Formula & Symmetry & Case & Method & Remark & Result & experiment \\
\hline
cadmium hafnium titanium oxide (Cd2HfTiO6) & R3 & biaxially strained by +2% in the (0001) plane & PET-OMat-S (machine-learned potential) & - & volume 12.6 Å³/atom & - \\
HfSn2SiO8 & Pmmm & - & PBE & doubtful: it includes the strain energy of another functional's geometry & formation energy -2.15 eV/atom & - \\
cobalt nickel tin sulfide (Co2NiSn2S2) & C2/m & +2% uniaxial strain parallel to [001] & MACE-MPA-0 (machine-learned potential) & - & volume 16.0 Å³/atom & - \\
BeLa2Sb2Te & P-6m2 & - & PBE & - & volume 39.1 Å³/atom & - \\
GeSi5 & I-4m2 & biaxially strained by -2.25% in the (001) plane & HSE06@PBE & - & calculated band gap 0.89 eV & - \\
NaCdHBr2 & Pmmm & - & PBEsol & - & formation energy -0.84 eV/atom & - \\
WMo intermetallic & Cmmm & biaxially strained by +2.4% in the (100) plane & PBEsol & - & volume 16.0 Å³/atom & - \\
tantalum vanadium oxide (TaVO5) & P21/m & biaxially strained by +1% in the (100) plane & PBE & - & longest distance from V to its first shell of neighbours 2.025 Å; strain normal to the (100) plane -0.760 % & - \\
lead cadmium tin hydride (PbCdSnH2) & P3m1 & - & r2SCAN & - & formation energy 0.28 eV/atom & - \\
ZrPtS4 & C2/m & -1.6% uniaxial strain along [001] & rVV10 & - & electron effective mass 0.40 m_e & - \\
Hf2PbSiO8 & I-4m2 & - & MACE-MPA-0 (machine-learned potential) & - & volume 12.6 Å³/atom & - \\
YNi4Al intermetallic & P-6m2 & biaxially strained by +1% in the (10-10) plane & PBE & - & calculated band gap 0.00 eV & - \\
RhPd intermetallic & P4/mmm & - & PBE & - & lowest optical phonon at the zone centre (negative if imaginary) 167.1 cm⁻¹ & - \\
Cu2V2O7 & C2/m & +2.25% shear strain between [100] and [010] & PBE & - & largest spin moment on one atom 0.494 μB; energy relative to the unstrained cell 0.188 meV/atom; shear stress 0.174 GPa & unstrained Cu2V2O7 (Fdd2): ordered moment = 0.93 μB (for Cu, neutron diffraction) \\
chromium niobium oxide (CrNbO4) & Cmmm & +0.75% uniaxial strain parallel to [010] & MACE-MPA-0 (machine-learned potential) & - & energy relative to the unstrained cell 0.600 meV/atom; uniaxial stress, positive in tension 2.236 GPa & - \\
cesium rubidium tin iodide (CsRbSn2I6) & P4/mmm & - & r2SCAN & - & calculated band gap 0.61 eV & Cs0.5Rb0.5SnI3 (alloy, Pnma): band gap = 1.5 eV (film, photoluminescence peak) \\
rocksalt GeSe & - & - & PBEsol & - & lattice constant a 5.558 Å; density 5.865 g/cm³; mean distance to the nearest neighbour 2.779 Å; shortest distance from Se to its first shell of neighbours 2.779 Å; longest distance from Se to its first shell of neighbours 2.779 Å & a = 5.73 Å (high-temperature cubic B1); GeSe (orthorhombic, Pnma): density = 5.529 g/cm³ \\
Ti3MoAl8 intermetallic & Amm2 & -1.5% uniaxial strain parallel to [100] & TPSS & - & density of states within about 0.4 eV of the Fermi level 0.547 states/eV per atom & - \\
CoCu4 intermetallic & R-3m & - & AM05 & - & density of states within about 0.2 eV of the Fermi level 0.599 states/eV per atom; spin polarisation near the Fermi level -46.88 %; largest spin moment on one atom 1.558 μB & - \\
sodium silver telluride (NaAgTe) & P4/nmm & - & PBE+SOC & - & lowest optical phonon at the zone centre (negative if imaginary) 31.01 cm⁻¹ & - \\
PdTe2 & P-3m1 & at 4 GPa & r2SCAN & - & lowest optical phonon at the zone centre (negative if imaginary) 77.01 cm⁻¹ & - \\
Ti5CN4 & R-3m & -2% biaxial strain in the (11-20) plane & PBEsol & - & density of states within about 0.2 eV of the Fermi level 0.365 states/eV per atom; energy relative to the unstrained cell 15.04 meV/atom; mean in-plane stress, positive in tension -13.01 GPa & - \\
Cd6SeSTe4 & P3 & [1-100] axis strained by +2.4%, remaining dimensions unchanged & PBE & - & calculated smallest direct gap 0.329 eV & - \\
β-CrPO4 & - & - & PBE+U & - & lattice constant a 5.231 Å; lattice constant b 7.916 Å; lattice constant c 6.297 Å & a = 5.165, b = 7.75, c = 6.131 Å (on the paper's own axes) \\
hexagonal BN & - & biaxially strained by +0.75% in the (0001) plane & HSE06@PBE & - & calculated band gap 4.71 eV & unstrained BN (hexagonal, P63/mmc): band gap = 5.9 eV (direct) \\
In2Ga2SeTe3 & Fmm2 & - & r2SCAN & doubtful: so small a gap may close between the k-points & calculated band gap 0.05 eV & - \\
Ge5Si3 & P3m1 & - & GW (G0W0 from PBEsol) & - & calculated band gap 0.80 eV & - \\
cesium calcium hydride (CsCaH3) & Pm-3m & +2% (111) biaxial strain, out-of-plane dimension fixed & LDA & without LO-TO splitting & highest zone-center phonon 1046 cm-1 & - \\
molybdenum oxide (MoO3) & Cmcm & - & rev-vdW-DF2 & - & formation energy -2.06 eV/atom & MoO3 (orthorhombic MoO3 type, Pnma): formation enthalpy = -180.3 kcal/mol, or -1.955 eV/atom (298 K) \\
Pt3Zn3Sn2 & R3m & - & PBEsol & - & density of states within about 0.2 eV of the Fermi level 0.305 states/eV per atom & - \\
thortveitite (Sc2Si2O7) & C2/m & - & LDA & doubtful: it includes the strain energy of another functional's geometry & formation energy -3.55 eV/atom & - \\
Zr2S3Te & P3m1 & at the lattice parameters of Mo2S3Te & LDA & - & density of states within about 0.2 eV of the Fermi level 0.811 states/eV per atom & - \\